{"formula": "Mo3S4SeTe", "sg": "Cm, #8", "case": "freestanding sheet, 1 layer", "xc": "PBE+D3(BJ)", "remark": "doubtful", "EA [eV]": 3.65}
{"formula": "Mo4Se3STe4", "case": "freestanding sheet", "xc": "DFT-PBE", "remark": "doubtful", "IP [eV]": 4.74}
{"formula": "Sn2S3Te", "sg": "Ima2", "case": "neutral S vacancy (site 2 of 2), 24-atom cell, from the pure elements", "xc": "DFT-r2SCAN", "formation energy E_f [eV]": 1.49}
{"formula": "Re3Se4Cl", "sg": "P-1", "case": "sheet, 2 layers", "xc": "HSE06@PBE", "EA [eV]": 4.92}
{"formula": "Pb2ZrTiO6", "sg": "Pm", "case": "N substituting for O (next to 2 Zr), 1 in 18", "xc": "DFT-PBE", "net spin magnetic moment per cell [Bohr magnetons]": 1}
{"formula": "Lu2Si3N4O3", "sg": "P-42_1m, #113", "case": "(100) face, 3.8 Å film", "xc": "DFT-PBE", "surface energy σ [J/m^2]": 1.66}
{"formula": "Na5Cl3Br2", "sg": "C2/m", "xc": "BLYP", "remark": "doubtful", "harmonic mean of the directional hole effective masses [m_0]": 1.488}
{"formula": "SnGe5C6", "sg": "P31m, #157", "xc": "DFT-PBEsol", "heat of formation [eV per atom]": 0.45}
{"formula": "ordered Sc0.75Al0.25N", "sg": "Pm-3m, #221", "case": "neutral O interstitial, 32-atom cell", "xc": "DFT-r2SCAN", "net spin magnetic moment per cell [Bohr magnetons]": 2, "maximum spin magnetic moment on a single atom [Bohr magnetons]": 0.378}
{"formula": "BaNa2S2", "sg": "P-3m1, #164", "case": "(11-20) face, 6.8 Å film", "xc": "DFT-PBEsol", "EA [eV]": 2.20}
{"formula": "ordered Mg0.25Zn0.75S", "sg": "Pmn2_1, #31", "case": "(100) face, 3.8 Å film", "xc": "DFT-PBEsol", "calculated E_gap [eV]": 3.19, "lab value": "Mg0.25Zn0.75S (alloy, P63mc): band gap = 3.95 eV (film, 300 K, optical transmission)"}
{"formula": "Ge11Si3", "sg": "P1, #1", "case": "Sb-for-Ge substitution (site 6 of 11), 1 in 22", "xc": "DFT-PBEsol", "remark": "doubtful", "energy of substitution [eV]": 0.82}
{"formula": "palladium diselenide (PdSe2)", "sg": "Pbca, #61", "case": "neutral Se antisite on the Pd site, 24-atom cell, Se-rich", "xc": "rev-vdW-DF2", "remark": "doubtful: it includes the strain energy of another functional's geometry", "formation energy E_f [eV]": 1.28}
{"formula": "face-centered cubic lanthanum", "case": "(001) face, 15.4 Å film", "xc": "DFT-r2SCAN", "surface energy σ [J/m^2]": 0.73}
{"formula": "RuNiGe2", "sg": "P2_1, #4", "case": "(100) face, 9.5 Å film", "xc": "PET-OMat-S (machine-learned potential)", "surface energy σ [J/m^2]": 1.34}
{"formula": "B3Al3P5As", "sg": "Pmm2, #25", "case": "neutral native As interstitial, 24-atom cell", "xc": "DFT-PBE", "calculated HOMO-LUMO energy gap ΔEHL [eV]": 0.000}
{"formula": "GeHf3O8", "sg": "P-4m2, #115", "case": "neutral Hf vacancy (site 1 of 2), 24-atom cell", "xc": "DFT-PBEsol", "average outward displacement of the defect's nearest neighbors [Å]": -0.104, "maximum change in position of a host atom [Å]": 0.208}
{"formula": "CdHgSSe", "sg": "R3m, #160", "xc": "DFT-HSE06", "calculated E_gap [eV]": 0.62}
{"formula": "Ni2AlAs", "sg": "Pmn2_1, #31", "case": "(100) face, 10.6 Å film", "xc": "DFT-r2SCAN", "WF [eV]": 4.79}
{"formula": "Ga2AlPAs2", "sg": "P3m1, #156", "case": "neutral Al antisite on the As site (next to 3 Al and 1 Ga), 24-atom cell, from the pure elements", "xc": "vdW-DF2", "remark": "doubtful: it includes the strain energy of another functional's geometry", "formation energy E_f [eV]": 2.66}
{"formula": "Sn3SSe5", "sg": "Cm", "case": "sheet, 4 layers", "xc": "PBEsol+D3", "harmonic mean of the directional hole effective masses [m_0]": 0.391}
{"formula": "AgCuSn", "case": "(001) film, about 13 Å thick, with In for the outermost Sn", "xc": "DFT-PBE", "calculated E_gap [eV]": 0.00}
{"formula": "Ti2CN", "sg": "P4/mmm, #123", "case": "(110) face, 6.4 Å film", "xc": "PW91", "DOS within ~0.2 eV of EF [states/eV per atom]": 0.319}
{"formula": "MgHgSeTe", "sg": "R3m, #160", "case": "(11-20) face, 6.7 Å film", "xc": "DFT-PBE", "remark": "doubtful: it includes the strain energy of another functional's geometry", "surface energy σ [J/m^2]": 0.29}